Computed values

DFT (PBEsol) gives Sr3CaGa2 (space group No. 123) a bulk modulus K of 23 GPa.

DFT (PBEsol) predicts that LaNiPdAs2 (space group I-4m2) (+0.5% biaxial strain in the (110) plane) has an average volume per atom of 18 Å³/atom.

r2SCAN+D3(BJ) predicts that Ga2B4As3Sb3 (space group No. 156) (+2% biaxial strain in the (0001) plane, other dimensions held) has a calculated minimum direct band gap of 0.228 eV.

DFT-LDA predicts that InGaAl2O6 (space group R-3) has a conduction-band effective mass of 0.32 mₑ.

DFT-LDA gives BaSrFe4P2As2 (space group No. 38) a density of states within about 0.4 eV of the Fermi energy of 0.715 states/eV per atom.

DFT (r2SCAN) gives Cu6ZnGe (space group No. 187) a basal-plane resistivity due to electron-phonon scattering at room temperature of 8.383 μΩ cm, a phonon-limited electrical resistivity ρc at room temperature of 5.385 μΩ cm, an electron-phonon coupling constant λ of 0.299 and an electron mean free path at room temperature of 13.89 nm.

hybrid DFT (HSE06) predicts that MgMoN2 (space group P63/mmc) (+1.6% biaxial strain in the (11-20) plane) has a calculated minimum direct band gap of 2.326 eV.

hybrid DFT (HSE06) predicts that CuAt (space group No. 216) has a calculated band gap of 1.3 eV.

hybrid DFT (HSE06) predicts that Sc2InGaN4 (space group No. 65) has a calculated minimum direct band gap of 1.705 eV.

evGW@r2SCAN gives MgSnBr6 (space group R-3) (+3% biaxial strain in the (0001) plane) a calculated minimum direct band gap of 3.471 eV.

DFT (PBEsol) predicts that Sc3GaAlN5 (space group No. 107) has a minimum optical phonon frequency ω_min at the Γ point (imaginary modes negative) of 91.50 cm⁻¹.

DFT (r2SCAN) gives Cs4RbCuO2Te (space group No. 123) (remark: doubtful) an ε∞ (isotropic average) of 3.430 and a direction-averaged n(0) of 1.852.

rVV10 predicts that HfTe2 (space group No. 186) (+1% biaxial strain in the (0001) plane) (remark: without LO-TO splitting) has a maximum zone-center phonon frequency (no LO-TO splitting) of 172 cm⁻¹.

DFT (PBEsol) gives CSi3 (space group No. 187) an average volume per atom of 14 Å³/atom.

DFT (r2SCAN) gives MoMnIrNi (space group No. 47) (remark: doubtful) an E_form of -0.2 eV per atom.

DFT (r2SCAN) gives Ti3Mg2 (space group R-3m) (-0.8% biaxial strain in the (0001) plane) a density of states within about 0.2 eV of the Fermi energy of 1.021 states/eV per atom, a spin polarization near EF of -3.75 %, a largest on-site spin moment of 1.052 Bohr magnetons, an elastic strain energy of 1.142 meV/atom and an average in-plane stress (tensile positive) of -1.226 GPa.

SevenNet-l3i5 (machine-learned potential) gives LiCuC2 (space group No. 123) an average volume per atom of 14 Å³/atom.

HSE12s gives Al4NAs2P (space group No. 160) a calculated band gap of 0.4 eV.

DFT (r2SCAN) gives CsRbAu2H6 (space group No. 119) an ε∞ (isotropic average) of 4.162, a direction-averaged n(0) of 2.040 and a Δn (ne − no) of -0.132.

DFT (PBEsol) predicts that TaRhAl (space group No. 74) has an average volume per atom of 15 Å³/atom.

HSE12s gives MgRh5 (space group No. 155) (+2.4% biaxial strain in the (0001) plane) a density of states within about 0.2 eV of the Fermi energy of 0.966 states/eV per atom, an elastic strain energy of 18.38 meV/atom and an average in-plane stress (tensile positive) of 8.621 GPa.

PET-OMat-S (machine-learned potential) predicts that Ru2CuAl (space group No. 139) (on the lattice of Pt2CuAl) (remark: without LO-TO splitting) has a maximum zone-center phonon frequency (no LO-TO splitting) of 294 cm⁻¹.

MVS gives Ga2S2BrI (space group No. 25) a conduction-band effective mass of 0.45 mₑ.

hybrid DFT (HSE06) gives Ag2ZnSiO4 (space group No. 7) (-0.5% uniaxial strain along [001]) (remark: without LO-TO splitting) a maximum zone-center phonon frequency (no LO-TO splitting) of 932 cm⁻¹.

DFT (r2SCAN) predicts that Ca2Cu2AsBi (space group No. 38) has an average volume per atom of 22 Å³/atom.

optB86b-vdW predicts that K2Ag2ThS4 (space group No. 12) (remark: doubtful) has a direction-averaged hole mass mh (harmonic mean) of 0.842 mₑ.

DFT (PBEsol) predicts that Ba2CaNbSe6 (space group No. 12) has an E_form of -1.4 eV per atom.

DFT (r2SCAN) gives PbSi4O9 (space group No. 5) a calculated band gap of 3.8 eV.

r2SCAN+D3(BJ) gives InGa2PSb2 (space group P3m1) (remark: doubtful: it includes the strain energy of another functional's geometry) an E_form of -0.2 eV per atom.

hybrid DFT (HSE06) gives Be2ZnHgSe4 (space group No. 82) a calculated band gap of 2.6 eV.

vdW-DF-cx gives Li2CrOCl5 (space group No. 8) a net spin moment of 0.1 μB/atom.

HSE06+D3 gives P (space group R-3m) (at 4 GPa) an average volume per atom of 20 Å³/atom. In experiments on P (Cmce) at ambient pressure, the volume is 19.03 Å³/atom (293 K, diffraction).